Calculated properties

ordered Ta₀.₅Nb₀.₅As₀.₅P₀.₅ (Pc) (+1.6% biaxial strain in the (010) plane) was studied in GGA-PBE, where its energy relative to the unstrained cell equals 10.39 meV/atom and its mean in-plane stress, positive in tension equals 6.152 GPa.

In the lab, unstrained TiO2 (I41/amd) shows a volume of 12.01 Å³/atom (diffraction). Within GGA-PBEsol, anatase titania (+1% biaxial strain in the (001) plane) is found to have a volume of 11 Å³/atom.